DFT results

## rutile tin(IV) oxide
r2SCAN results
a: 4.757 angstrom
lattice constant c: 3.199 angstrom
lab value: a = 4.75, c = 3.19 Å (rutile type)

## ZrGeO4 (I41/a)
PBE results
a: 4.912 angstrom
lattice constant c: 10.698 angstrom
lab value: a = 4.87, c = 10.57 Å (scheelite type)

## perovskite lanthanum rhodium oxide
revPBE+D3 results
a: 5.812 angstrom
b-axis lattice constant: 7.885 angstrom
lattice constant c: 5.469 angstrom
lab value: a = 5.7, b = 7.897, c = 5.524 Å (294 K, diffraction, on the paper's own axes)

## Ni4B3 (Pnma)
r²SCAN+rVV10 results
a: 11.807 angstrom
b-axis lattice constant: 2.976 angstrom
lattice constant c: 6.497 angstrom
lab value: a = 11.954, b = 2.982, c = 6.568 Å (diffraction, on the paper's own axes)